Calculated properties

Q: What does HSE06 give for the Rh_Zn defect in zinc-blende ZnSe (1 in 16)?
A: The calculated width of the largest electronic gap close to E_F is 1.767 eV, the calculated HOMO-LUMO energy gap ΔE_HL is 1.767 eV, the total magnetic moment per cell is 3 μB and the highest spin magnetic moment among all atomic sites is 1.877 μB.
In the lab, undoped ZnSe (cubic, F-43m) shows a band gap of 2.8 eV.

Task: estimate the AM05 result for Dion–Jacobson CsBiNb₂O₇.
Answer: calculated width of the largest electronic gap close to E_F 2.561 eV and calculated HOMO-LUMO energy gap ΔE_HL 2.561 eV

Task: estimate the HSE06 result for the Oᵢ× defect in BaZnO₂ in #63 (32-atom cell).
Answer: calculated width of the largest electronic gap close to E_F 4.059 eV and calculated HOMO-LUMO energy gap ΔE_HL 4.059 eV

Task: estimate the HSE06 result for the Va_Pb× defect (site 2 of 4) in Pb₄Sn₂S₃Se₃ in #25 (24-atom cell).
Answer: calculated width of the largest electronic gap close to E_F 0.341 eV and calculated HOMO-LUMO energy gap ΔE_HL 0.000 eV

Task: estimate the HSE06 result for Al₂BP₃ in #8.
Answer: calculated width of the largest electronic gap close to E_F 1.648 eV and calculated HOMO-LUMO energy gap ΔE_HL 1.648 eV

Q: What does PBEsol give for the P_Te defect (next to 6 Ca) in SrCa₂Te₃ in #164 (16.7% P) (remark: doubtful: the moment doesn't fit the electron count, so bands are partly filled on this k-mesh)?
A: The calculated width of the largest electronic gap close to E_F is 0.866 eV and the calculated HOMO-LUMO energy gap ΔE_HL is 0.000 eV.

Task: estimate the r²SCAN+rVV10 result for the Va_S× defect (site 1 of 3) in Zn₈S₃Se₅ in #160 (48-atom cell).
Answer: calculated width of the largest electronic gap close to E_F 1.672 eV and calculated HOMO-LUMO energy gap ΔE_HL 1.672 eV

Q: What does HSE06 give for the Te_Mg defect in MgO₂ in #205 (1 in 16)?
A: The calculated width of the largest electronic gap close to E_F is 1.928 eV, the calculated HOMO-LUMO energy gap ΔE_HL is 1.456 eV, the total magnetic moment per cell is 2 μB and the highest spin magnetic moment among all atomic sites is 0.659 μB.
Measurements on MgO2 (Pa-3) find an optical gap of 4.41 eV (nanostructure, UV-Vis absorption).

Q: What does HSE06 give for the Va_N× defect (site 5 of 6) in Ga₃AlB₄N₈ in #8 (32-atom cell)?
A: The calculated width of the largest electronic gap close to E_F is 1.790 eV, the calculated HOMO-LUMO energy gap ΔE_HL is 0.888 eV, the total magnetic moment per cell is 1 μB and the highest spin magnetic moment among all atomic sites is 0.073 μB.

Task: estimate the TASK result for tetragonal zircon BiVO4 in I41/amd.
Answer: calculated width of the largest electronic gap close to E_F 3.324 eV and calculated HOMO-LUMO energy gap ΔE_HL 3.324 eV

Task: estimate the GW (G₀W₀@r²SCAN) result for the Pb_Sn defect in SrSnO₃ in #167 (1 in 8).
Answer: calculated width of the largest electronic gap close to E_F 3.197 eV and calculated HOMO-LUMO energy gap ΔE_HL 3.197 eV
As measured, undoped SrSnO3 (Pnma) has a band gap of 3.93 eV.

Q: What does TASK give for the Hg_In defect in InSeS in #14 (1 in 8)?
A: The calculated width of the largest electronic gap close to E_F is 1.824 eV and the calculated HOMO-LUMO energy gap ΔE_HL is 0.000 eV.